{"formula": "Tl2Li2SiO4", "sg": "I-42m, tetragonal", "xc": "DFT-HSE06", "computed band gap [eV]": 3.54}
{"formula": "Li4H3(OH)", "sg": "R3m", "xc": "r²SCAN+rVV10", "computed band gap [eV]": 4.05}
{"formula": "Tl2Ca", "sg": "P63/mmc, hexagonal", "xc": "r²SCAN+rVV10", "computed band gap [eV]": 0.00}
{"formula": "hexagonal zirconium monophosphide", "xc": "DFT-PBEsol", "computed band gap [eV]": 0.00}
{"formula": "ammonium fluoride-I", "xc": "r²SCAN+rVV10", "computed band gap [eV]": 6.45}
{"formula": "BeRh2O4", "sg": "Fd-3m", "xc": "GW (G0W0@r²SCAN)", "computed band gap [eV]": 2.67}
{"formula": "CuSe3Br", "sg": "Pmna, orthorhombic", "experimental value": "CuSe3Br (phase not stated): optical gap = 2.0 eV (single crystal, 298 K, approximate value, spectral reflectance)", "xc": "DFT-HSE06", "computed band gap [eV]": 1.83}
{"formula": "CdAsP", "sg": "I212121, orthorhombic", "xc": "DFT-HSE06", "computed band gap [eV]": 1.16}
{"formula": "Li4BaSb2", "sg": "R-3m", "xc": "DFT-HSE06", "computed band gap [eV]": 1.03}
{"formula": "NiIrBe2", "sg": "Fm-3m", "xc": "DFT-r2SCAN", "computed band gap [eV]": 0.00}
{"formula": "gallium(II) selenide (GaSe)", "sg": "R3m, rhombohedral", "experimental value": "band gap = 2.0 eV", "xc": "DFT-HSE06", "computed band gap [eV]": 2.28}
{"formula": "Sn2SrP2", "sg": "R-3m, rhombohedral", "xc": "HSE06+D3", "computed band gap [eV]": 0.00}
{"formula": "NiCs2Se4", "sg": "C2/m, monoclinic", "xc": "DFT-HSE06", "computed band gap [eV]": 1.73}
{"formula": "sodium thioantimonate(III) (Na3SbS3)", "sg": "R3m, rhombohedral", "xc": "r²SCAN+rVV10", "computed band gap [eV]": 0.74}
{"formula": "Pt4Ba3Sb2", "sg": "P-62m, hexagonal", "xc": "r²SCAN+rVV10", "computed band gap [eV]": 0.00}
{"formula": "K2S2O5", "sg": "P21/m, monoclinic", "xc": "DFT-HSE06", "computed band gap [eV]": 4.75}